DFT results

Compound; Symmetry; System; lab value; Theory; Remark; Computed Eg [eV]
CdInPS; R3m; -; -; evGW0@r2SCAN; -; 1.65
Ag2InAlS2Se2; P1; -; -; LDA; -; 0.64
InAl7N5AsP2; Pm; -; -; SOGGA11; -; 0.00
LaNiO4; P-1; +2% [001] uniaxial strain; -; HISS; doubtful; 3.21
CuGaAl; F-43m; -; -; rVV10; -; 0.00
W3MoSe2Te6; P3m1; +1.2% [1-100] uniaxial strain; -; r2SCAN; -; 0.30
YNiCuZn; R3m; -; -; BEEF-vdW; -; 0.00
CaYPdAg; F-43m; -; -; TPSS; -; 0.00
monoclinic tungstic oxide; P2_1/c; -; band gap = 2.8 eV (monoclinic); B3LYP; -; 3.02
NaBC; P6_3/mmc; biaxially strained by -1.5% in the (0001) plane; -; HSE06; -; 1.67
MnPb2; I4/mcm; +4.5% shear strain between [110] and [001]; -; HSE06; -; 0.00
POF; Pna2_1; -; -; revPBE0; -; 5.67
Mg2Cd4TeSSe4; C2/m; -; -; HSE06; -; 0.33
Mg2Y3Lu; P4/mmm; -; -; r2SCAN+rVV10; -; 0.00
CaPtAs; P-6m2; at the lattice parameters of LaPtAs; unstrained CaPtAs (I41md): band gap = 0 eV (a metal, no gap); HSE06; -; 0.00
Al4P2AsSb; I-42m; -; -; revM11; -; 5.67
CuZnHgBS4; I-4; -; -; HSE06; -; 1.92
HgCd2Te3; Pmn2_1; -; -; GW (G₀W₀@r2SCAN); -; 0.76
Ti5Mo4Al; P4/mmm; -; -; HSE06; -; 0.00
Ni3Pd3In2Sn4; Imm2; -; -; r2SCAN; -; 0.00
HgAlSF; P3m1; -; -; HSE06+D3; -; 1.68
CuIn3Sb2Te2; P-4m2; -; -; PBEsol; -; 0.00
Na2LiTaS4; P-42m; -; -; r2SCAN; -; 3.51
Ga3AlPSb3; Amm2; at the lattice parameters of Ga3AlPAs3; -; LDA; -; 0.00
SrRu2O6; P-31m; biaxially strained by +0.8% in the (10-10) plane; unstrained SrRu2O6 (P-31m): band gap = 0.4 eV (single crystal, 10 K, Ru L3 RIXS); PBEsol+DMFT; -; 0.00
ScIn3AlN5; R3m; -; -; DD-RSH-CAM; -; 1.64
BeZn3Se4; R3m; -; -; r2SCAN; -; 2.29
Sn2CGe; I-42d; -; -; HSE06; -; 0.50
Sn2Si3C3; Pm; -; -; r2SCAN; -; 0.00
Hg7Se6Te; R3m; at 0.5 GPa; -; HSE06; -; 0.00
SrPtAs2O8; C2/m; -; -; TPSSh; -; 2.68
Be2HgZnTe4; Pmm2; -; -; r2SCAN+rVV10; -; 1.22